Simulation summary

crystal; symmetry; case; functional; remark; result; experiment
La2Ni7; R-3m; (0001) surface; DFT-r2SCAN; -; surface energy 1.12 J m⁻²; -
orthorhombic BaMg₂S₃; Immm; -; DFT-r2SCAN; -; formation enthalpy -1.90 eV per atom; -
S; P3221; -; diffusion Monte Carlo on cohesion (with LDA's fixed nodes); -; cohesive energy E_coh from diffusion quantum Monte Carlo 2.79 eV per atom; S (Fddd): cohesive energy 277 kJ/mol, or 2.87 eV per atom
orthorhombic Ru₂Si(013) slab; Pnma; -; DFT-r2SCAN; -; workfunction 4.82 eV; -
B1 potassium iodide; -; -; diffusion Monte Carlo on cohesion (with LDA's fixed nodes, against r2SCAN+rVV10); -; diffusion Monte Carlo correction to the cohesive energy 0.00 eV per atom; -
Li3Ni5O10; P1; -; r2SCAN+U; -; magnetic moment per atom 0.00 Bohr magnetons per atom; -
trigonal HfTi₂C₃; P3̄m1; -; DFT-r2SCAN; -; bulk modulus K 253 GPa; -
tetragonal BaCr₂As₂; I4/mmm; -; DFT-PBEsol; -; volume 20.2 A^3/atom; -
tetragonal MgCuAs; P4/nmm; -; DFT-r2SCAN; -; volume 16.4 A^3/atom; volume 16.31 Å³/atom (diffraction)
monoclinic LiCuO₂; C2/m; reaction: cathode_Li; the RPA on a reaction (on r2SCAN's orbitals, with some energies from r2SCAN); from its rivals; average potential for lithium uptake down to 1.5 V in the random phase approximation 2.43 V; -
cubic LiCaSb; F4̄3m; -; DFT-HSE06; -; theoretical energy band gap 2.12 eV; -
tetragonal Ca₂As; I4/mmm; -; DFT-r2SCAN; -; theoretical energy band gap 0.00 eV; -
orthorhombic cadmium diphosphide; -; -; the RPA on the bulk modulus (on r2SCAN's orbitals); -; RPA bulk modulus 64.8 GPa; -
LaGaTe2; R-3m; -; r2SCAN+rVV10; -; bulk modulus K 32 GPa; -
hexagonal RbVBr₃; P6₃/mmc; -; DFT-r2SCAN; -; magnetic moment per atom 0.00 Bohr magnetons per atom; -
monoclinic AlTa₃O₉; C2/c; -; DFT-r2SCAN; -; formation enthalpy -2.94 eV per atom; -
tetragonal tristrontium aluminate; I4/mmm; -; AFQMC on cohesion (with the RPA's size correction); -; "AFQMC atomization energy per atom 5.78 eV per atom; proportion of the cohesion energy arising from correlation effects 32.3 %"; -
orthorhombic sodium ferrite; Pna2₁; -; r2SCAN+U; -; "calculated density 3.39 g/cm³; ΔE vs. competing phases -52 meV/atom"; density 3.36 g/cm³ (β, orthorhombic, calculated from X-ray cell)
hexagonal MnCo₅(0001) slab; P6̄2m; -; DFT-r2SCAN; -; surface energy 1.98 J m⁻²; -
tetragonal SrCl₂F₈; I422; -; diffusion Monte Carlo on cohesion (with LDA's fixed nodes, against r2SCAN+rVV10); -; diffusion Monte Carlo correction to the cohesive energy -0.35 eV per atom; -
orthorhombic ZrMnSi₂; Pbam; -; DFT-r2SCAN; -; formation enthalpy -0.65 eV per atom; -
orthorhombic CoNiSi(013) slab; Pnma; -; DFT-r2SCAN; -; workfunction 5.01 eV; -
MnCo7; Im-3m; double counting: fixed, bands: pbesol, kelvin: 600; PBEsol+DMFT at 600 K with a fixed double counting; -; magnetic-ion contribution to the states at the poorer edge of the DMFT gap (0 if there is no gap or a wide band sets it) 0.00 %; -
La2Co2O3S2; I4/mmm; -; DFT-r2SCAN; -; volume 15.9 A^3/atom; -